DFT results

r²SCAN+D4 gives LiOH [P4/nmm] a formation energy of -1.7 eV per atom. When it is measured, the formation enthalpy is -484.9 kJ/mol (tetragonal, 298 K).
PBE gives rock salt CaS a maximum Gamma-point phonon wavenumber with the LO-TO correction of 335 1/cm and a long-wavelength LO phonon frequency ωLO of 335 1/cm. Experimentally, it has a zone-centre LO phonon of 342 cm⁻¹.
HSE06 predicts that WOCl₄ [I4] has a formation energy of -1.2 eV per atom. As measured, it has a formation enthalpy of -671 kJ/mol (298 K).
vdW-DF-cx gives α-WB [I4₁/amd] a bulk modulus B0 of 356 GPa. Experiment gives it a bulk modulus of 381 GPa (powder, radial X-ray diffraction in a diamond anvil cell to 36 GPa).
MS2 predicts that HgIn2S4 [Fd-3m] has a unit-cell edge length a of 10.929 Å. In experiments on it, a = 10.812 Å.
HSEsol predicts that cubic spinel CdCr₂O₄ has a unit-cell edge length a of 8.522 Å. Measurements on CdCr2O4 (Fd-3m) find a = 8.567 Å (spinel).
AM05 gives A15 Nb₃Pb a volume of 19 Å³ per atom. As measured, Nb3Pb (Pm-3n) has a volume of 18.96 Å³/atom (diffraction).
LDA predicts that cubic BaF2 [Fm-3m] has an electronic contribution to the dielectric constant of 2.47. As measured, it has an electronic permittivity of 2.18.
BLYP predicts that cubic vacancy-ordered double perovskite Rb₂TeI₆ has a formation energy of -0.8 eV per atom.
LAK gives L12 ScPt₃ a formation energy of -1.1 eV per atom. In experiments on ScPt3 (Pm-3m), the formation enthalpy is -380 kJ/mol.
r²SCANh predicts that Al2SiO4(OH)2 [Pnma] has a volume of 8 Å³ per atom.
r2SCAN gives mullite-type Bi₂Ga₄O₉ a shear modulus (isotropic average) of 57.4 GPa, a Young's modulus of a randomly oriented polycrystal of 145 GPa, a ν (polycrystalline) of 0.267, an elastic modulus C11 of 144 GPa, an elastic modulus C12 of 77.4 GPa and an elastic modulus C13 of 60.5 GPa.
r²SCAN0 predicts that orthorhombic CaTa₂O₆ has a calculated direct band gap of 6.27 eV.
r²SCAN0 predicts that Na₃VB₆O₁₃ [P2₁2₁2₁] (on the r2SCAN structure) has a calculated band gap of 6.2 eV.
HSE06 gives otavite (CdCO3) [R-3c] an elastic modulus C33 of 105 GPa, an elastic modulus C44 of 33.2 GPa and an elastic modulus C66 of 45.3 GPa.
LDA predicts that BaH₂ [Pnma] has a volume of 17 Å³ per atom. Experimentally, it has a volume of 18.54 Å³/atom (diffraction).
HSE06 predicts that Ba₂V₂Te₂O₁₁ [P2₁/m] has a volume of 17 Å³ per atom. In the lab, it shows a volume of 16.18 Å³/atom (293 K, diffraction).
BEEF-vdW gives Tl₂Cd₂(SO₄)₃ [P2₁3] a unit-cell edge length a of 10.659 Å. When Tl2Cd2(SO4)3 (P213) is measured, a = 10.385 Å (langbeinite).
rVV10 predicts that hexagonal FeGe has a volume of 15 Å³ per atom. As measured, FeGe (P213) has a volume of 12.89 Å³/atom (diffraction).
B3LYP predicts that Tl₂Cu₂SnS₄ [Ibam] has a calculated band gap of 2.0 eV. Experimentally, it has a band gap of 1.4 eV (powder).
PBE+D3 predicts that Re₂P [Pnma] has a unit-cell edge length a of 5.534 Å, a cell parameter along the b axis of 2.926 Å and a lattice parameter c of 10.010 Å. Measurements on Re2P (Pnma) find a = 5.54, b = 2.939, c = 10.04 Å (diffraction, on the paper's own axes).
r²SCANh predicts that alpha-KYbW₂O₈ has a spin moment of ytterbium of 0.99 Bohr magnetons.
r²SCAN+D4 gives 1T-SnS₂ a bulk modulus B0 of 34 GPa. As measured, it has a bulk modulus of 29 GPa (berndtite, single crystal, isothermal, linear P-V fit to 5 GPa, static compression).
RPBE predicts that YbTe [Fm-3m] has a unit-cell edge length a of 6.414 Å. Experimentally, it has a = 6.36 Å.
MS2 gives MoPt2-type VPt₂ (remark: in its own antiferromagnetic order) a magnetization M of 0.0 μB/atom.
HSE06 gives B2 RuAl [Pm-3m] a magnetization M of 0.0 μB/atom.
mBJ predicts that In6S7 [P21/m] (on the r2SCAN structure) has a calculated direct band gap of 0.64 eV. As measured, it has a band gap of 0.75 eV (intrinsic dark conductivity).
HSEsol gives PbF₂ [Fm-3m] a unit-cell edge length a of 5.877 Å. When it is measured, a = 5.954 Å (fluorite or antifluorite type).
HSE06 gives 6H-perovskite Ba₃ZnSb₂O₉ an electronic contribution to the dielectric constant of 3.74.
optB88-vdW gives L21 Cu₂MnAl a magnetization M of 0.9 μB/atom. Measurements on it find a saturation moment per atom of 1 μB (L2_1 (Heusler), approximate, per Mn atom, fully ordered, extrapolated to 0 K).
r2SCAN predicts that Re₂Al [I4/mmm] has a unit-cell edge length a of 2.985 Å and a lattice parameter c of 9.566 Å. In experiments on it, a = 2.98, c = 9.58 Å (powder).
r²SCAN+D4 predicts that KAg₂SbS₄ [I-42m] has a volume of 25 Å³ per atom. In experiments on KAg2SbS4 (I-42m), the volume is 25.01 Å³/atom (diffraction).